Calculated properties

BaPbV₂O₆ (Fm-3m, cubic) was studied in PBE, where its cell volume per atom equals 12.1 Å^3/atom.

FeVO4 (F-43m) was studied in r²SCAN, where its magnetic moment equals 0.00 μB per atom.

Within PBE, LaAlHfO5 (C2/c) is found to have a theoretical density of 6.34 g/cm³, a signed distance to the hull of all other phases (positive above) of 24 meV/atom and a cohesive energy of 7.04 eV atom⁻¹.

ordered Rb₀.₅Li₀.₅Br (Cmcm, orthorhombic) was studied in r²SCAN+rVV10, where its cell volume per atom equals 30.6 Å^3/atom. Experimentally, Rb0.5Li0.5Br (Cmcm) has a volume of 31.56 Å³/atom (diffraction).

Within r²SCAN, NaVO₃ (Cm, monoclinic) (spin-unpolarized) is found to have a calculated min. direct gap of 3.22 eV. Measurements on NaVO3 (C2/c) find a band gap of 3.1 eV (powder, 295 K, diffuse reflectance).

Within r²SCAN+D4, (PSBr3)2(Br2) (P-1) is found to have a theoretical density of 3.20 g/cm³ and a signed distance to the hull of all other phases (positive above) of 44 meV/atom.

Within PBE, Sc₃Ni₃AsP₂ (P-62m, hexagonal) is found to have a ΔHf of -1.12 eV atom⁻¹.

KSn₂P₂ (P6₃/mmc, hexagonal) was studied in r²SCAN, where its compression modulus equals 42 GPa.

LiAlTe₂ (P3m1, trigonal) was studied in r²SCAN, where its theoretical density equals 4.00 g/cm³, its signed distance to the hull of all other phases (positive above) equals 117 meV/atom and its cohesive energy equals 3.17 eV atom⁻¹.

Within r²SCAN, ThCoAl (C2/m, monoclinic) is found to have a compression modulus of 102 GPa.

CaV₂O₄ (P2₁/c, monoclinic) was studied in r²SCAN+U, where its magnetic moment equals 0.00 μB per atom.

Within PBEsol, Li₄BaCdTe₄ (I-4m2, tetragonal) is found to have a cell volume per atom of 27.3 Å^3/atom.

Within r²SCAN, In4P2S3 (Imm2) is found to have a ΔHf of -0.56 eV atom⁻¹.

Within PBE, FeZn₁₁Ga₂ (C2/m, monoclinic) is found to have a magnetic moment of 0.00 μB per atom.

CaIn₂O₄ (Fd-3m, cubic) was studied in r²SCAN+rVV10, where its ΔHf equals -2.30 eV atom⁻¹.

PbI₂ (P4₂/mnm, tetragonal) was studied in r²SCAN+rVV10, where its magnetic moment equals 0.00 μB per atom.

La₃NS₃ (Pnma, orthorhombic) was studied in DD-r²SCANH with spin-orbit coupling, where its calculated E_gap equals 2.50 eV.

Li5V3Te7O30 (P1) was studied in r²SCAN+U, where its cell volume per atom equals 12.4 Å^3/atom.

Within r²SCAN, FeV2O6 (P42/mnm) is found to have a cell volume per atom of 9.8 Å^3/atom.

Within HSE06, Cs₂InNbSe₄ (C2, monoclinic) is found to have a calculated E_gap of 1.87 eV.

WCl₃ (R-3, rhombohedral) (element: W) was studied in PBEsol+U+V (U and V by linear response), where its PBEsol+U+V max. site moment equals 1.83 Bohr magnetons.

Within r²SCAN, LiCoGe (P6₃/mmc, hexagonal) (spin-unpolarized) is found to have a theoretical density of 6.34 g/cm³, a cohesive energy of 3.50 eV atom⁻¹ and a DOS at EF of 0.613 per eV per atom.

Within r²SCAN, CsPa(BO₃)₂ (I4₁/amd, tetragonal) (spin-unpolarized) is found to have a cell volume per atom of 17.9 Å^3/atom.

Ti₅Cu₄As₄ (I4/m, tetragonal) was studied in r²SCAN, where its theoretical density equals 7.02 g/cm³, its signed distance to the hull of all other phases (positive above) equals 59 meV/atom, its cohesive energy equals 4.53 eV atom⁻¹ and its DOS at EF equals 0.40 per eV per atom.

EuOI (P4/nmm) was studied in r²SCAN+rVV10, where its cell volume per atom equals 24.5 Å^3/atom. In the lab, it shows a volume of 24.41 Å³/atom (diffraction).

MnTcF₆ (R-3, rhombohedral) was studied in r²SCAN+U, where its site magnetic moment (max.) equals 4.25 Bohr magnetons, its saturation magnetic polarisation Js equals 0.21 T and its energy of the lowest non-ferromagnetic order relative to the ferromagnetic state equals -34.1 meV per magnetic atom.

Within r²SCAN+U+rVV10, InCrF5 (P-1) (remark: the magnetic order is undecided) is found to have a magnetic moment of 0.00 μB per atom.

Within r²SCAN, LiRuF₄ (P2₁/c, monoclinic) is found to have a cell volume per atom of 11.1 Å^3/atom.

BiAsTe₃ (R3m, rhombohedral) was studied in r²SCAN+D4, where its cell volume per atom equals 31.8 Å^3/atom.

Within r²SCAN+U+rVV10, FeCl2 (C2/m) is found to have a theoretical density of 3.25 g/cm³ and a signed distance to the hull of all other phases (positive above) of -265 meV/atom. When FeCl2 (lawrencite, R-3m) is measured, the density is 3.212 g/cm³ (X-ray).

Within r²SCAN+rVV10 fit to orders, mean field, CrSCl (Pmma, orthorhombic) (transition: Néel) is found to have a T_N^MF (total-energy mapping) of 680 K.

Within r²SCAN, Mg2CO4 (Fd-3m) is found to have a cell volume per atom of 8.1 Å^3/atom.